DFT results

When clausthalite (lead selenide) (+6.75% shear deformation between [110] and [001]) is calculated with rVV10, the energy relative to the unstrained structure is 7.107 meV atom⁻¹ and the shearing stress (τ) is 1.062 GPa. When Ga2Al2BP5 (space group R3m) is calculated with PET-OMat-S (machine-learned potential), the bulk modulus B is 87 GPa. We ran r²SCAN+rVV10 on Hf<sub>3</sub>WN<sub>4</sub> (space group Cmmm, no. 65) and found that its mean atomic volume is 11.1 Å³ per atom. When Cr2MoMn (space group R-3m) is calculated with SCAN+rVV10 (remark: doubtful: it includes the strain energy of another functional's geometry), the enthalpy of formation is 0.14 eV/atom. When AlLa2 (space group P4/mmm) is calculated with MACE-MPA-0 (machine-learned potential), the polycrystalline shear modulus in the Voigt-Reuss-Hill approximation is 22.67 GPa, the Young's modulus E in the Hill approximation is 57.45 GPa, the single-crystal elastic constant C11 is 62.34 GPa, the single-crystal elastic constant C12 is 23.84 GPa, the single-crystal elastic constant C13 is 35.58 GPa and the single-crystal elastic constant C33 is 55.44 GPa. When In<sub>3</sub>Ga<sub>2</sub>P<sub>3</sub>Bi<sub>2</sub> (space group R3m, no. 160) is calculated with DFT (LDA) (remark: doubtful: it includes the strain energy of another functional's geometry), the enthalpy of formation is -0.06 eV/atom. We ran DFT-PBEsol on LiLuNiSn (space group F-43m, no. 216) and found that its single-crystal elastic constant C44 is 77.56 GPa, its Poisson's ratio ν<sub>H</sub> in the Hill approximation is 0.215, its v<sub>L</sub> (polycrystal) is 4.473 km s⁻¹, its v<sub>t</sub> (polycrystal) is 2.695 km s⁻¹ and its Θ<sub>D</sub> (elastic) is 350.5 K. When YAl<sub>2</sub>S<sub>3</sub> (space group P-3m1, no. 164) is calculated with hybrid DFT (HSE06), the enthalpy of formation is -1.02 eV/atom. We ran DFT (r2SCAN) on Cs<sub>2</sub>AuI (space group R-3m, no. 166) and found that its CBM effective mass is 0.43 m₀. We ran BEEF-vdW on InAlSn2 (space group P4/mmm) and found that its enthalpy of formation is 0.11 eV/atom. When CsSnGaF<sub>6</sub> (space group P1, no. 1) (-2.4% uniaxial deformation along [001]) is calculated with PET-MAD-S 1.6+D3(BJ) (machine-learned potential), the mean atomic volume is 17.4 Å³ per atom. Experiment gives Bi2TeSe2 (alloy, R-3m) a band gap of 0.25 eV (ARPES at 10-80 K). When Bi2TeSe2 (space group C2/m) is calculated with DD-r²SCANH, the calculated band gap is 0.79 eV. When Mg<sub>2</sub>AuAg (space group P4/mmm, no. 123) is calculated with PET-OMAD-S (machine-learned potential), the wavenumber of the lowest-lying optical phonon at the Brillouin zone centre (negative if imaginary) is 50.53 cm⁻¹. We ran HSE06+D3(BJ) on SnPt<sub>2</sub>S<sub>2</sub>Te<sub>2</sub>Se<sub>2</sub> (space group Cm, no. 8) (remark: doubtful: it relaxed to a cell whose proportions differ from the given one's by over 8%) and found that its calculated band gap is 0.00 eV. When MgCu<sub>2</sub>SnSe<sub>4</sub> (space group I-4, no. 82) (+3% shear deformation between [110] and [001]) is calculated with DFT-PBEsol, the wavenumber of the lowest-lying optical phonon at the Brillouin zone centre (negative if imaginary) is 55.93 cm⁻¹. We ran HSE03 on Rh<sub>2</sub>In<sub>3</sub> (space group P-3m1, no. 164) (8 GPa) and found that its calculated band gap is 0.00 eV. We ran DFT (r2SCAN) on Y<sub>5</sub>In (space group P4/mmm, no. 123) and found that its density of states within about 0.2 eV of the Fermi energy is 1.318 states/eV per atom, its polycrystalline shear modulus in the Voigt-Reuss-Hill approximation is 21.59 GPa, its Young's modulus E in the Hill approximation is 55.57 GPa, its single-crystal elastic constant C11 is 73.40 GPa, its single-crystal elastic constant C12 is 17.11 GPa and its single-crystal elastic constant C13 is 39.08 GPa. When YSeO<sub>3</sub>F (space group P2<sub>1</sub>/m, no. 11) (-1.5% uniaxial deformation along [100]) is calculated with DFT (r2SCAN), the static dielectric constant ε<sub>0</sub> is 8.3. We ran DFT (LDA) on Zn<sub>3</sub>CoN (space group P4/mmm, no. 123) (remark: doubtful: it includes the strain energy of another functional's geometry) and found that its enthalpy of formation is 0.18 eV/atom. We ran BEEF-vdW on Hf<sub>2</sub>Nb<sub>2</sub>In (space group I4/mmm, no. 139) and found that its mean atomic volume is 20.5 Å³ per atom. When Y<sub>3</sub>HfN<sub>4</sub> (space group Cmmm, no. 65) is calculated with hybrid DFT (HSE06), the density of states within about 0.2 eV of the Fermi energy is 0.124 states/eV per atom. We ran DFT-PBEsol on Y<sub>2</sub>AgHgGa<sub>4</sub>Al<sub>2</sub> (space group C222, no. 21) and found that its bulk modulus B is 88 GPa. When Na<sub>2</sub>ZrBr<sub>6</sub> (space group Fm-3m, no. 225) is calculated with DFT (r2SCAN) (remark: doubtful), the CBM effective mass is 1.38 m₀. We ran HSE06+D3(BJ) on TaPt2SSe5 (space group P3m1) and found that its wavenumber of the lowest-lying optical phonon at the Brillouin zone centre (negative if imaginary) is 30.44 cm⁻¹. When Mn<sub>3</sub>CoRu<sub>5</sub>Bi<sub>3</sub> (space group Imm2, no. 44) is calculated with DFT-PBEsol, the calculated band gap is 0.00 eV. We ran DFT (r2SCAN) on CaHe<sub>2</sub>HfF<sub>6</sub> (space group Fm-3m, no. 225) and found that its wavenumber of the lowest-lying optical phonon at the Brillouin zone centre (negative if imaginary) is 46.05 cm⁻¹, its one-third of the trace of the high-frequency dielectric tensor is 1.915, its zero-frequency electronic refractive index (directional average) is 1.384 and its extraordinary minus ordinary refractive index is 0.000. We ran PET-MAD-S 1.6 (machine-learned potential) on Zr2Sb2S (space group I4/mmm) (remark: doubtful: it relaxed to a cell whose proportions differ from the given one's by over 8%) and found that its enthalpy of formation is -0.63 eV/atom. We ran DFT-PBEsol on MgBeSn<sub>2</sub>P<sub>2</sub>As<sub>2</sub> (space group P1, no. 1) and found that its enthalpy of formation is -0.22 eV/atom. We ran DFT-PBEsol on TbRu2B2 (space group I4/mmm) (remark: without LO-TO splitting) and found that its ω<sub>max</sub>(Γ) is 565 cm⁻¹. We ran PET-MAD-S 1.6 (machine-learned potential) on TaIrSi (space group F-43m, no. 216) (-1.5% equibiaxial strain in (001)) and found that its energy relative to the unstrained structure is 7.276 meV atom⁻¹ and its mean in-plane stress σ<sub>∥</sub> (positive = tensile) is -4.406 GPa. We ran DFT (LDA) on PbZn<sub>3</sub>SSe<sub>3</sub> (space group Cm, no. 8) and found that its CBM effective mass is 0.28 m₀. When SnPb<sub>2</sub>Se<sub>3</sub> (space group P-3m1, no. 164) is calculated with SevenNet-l3i5 (machine-learned potential), the enthalpy of formation is -0.52 eV/atom.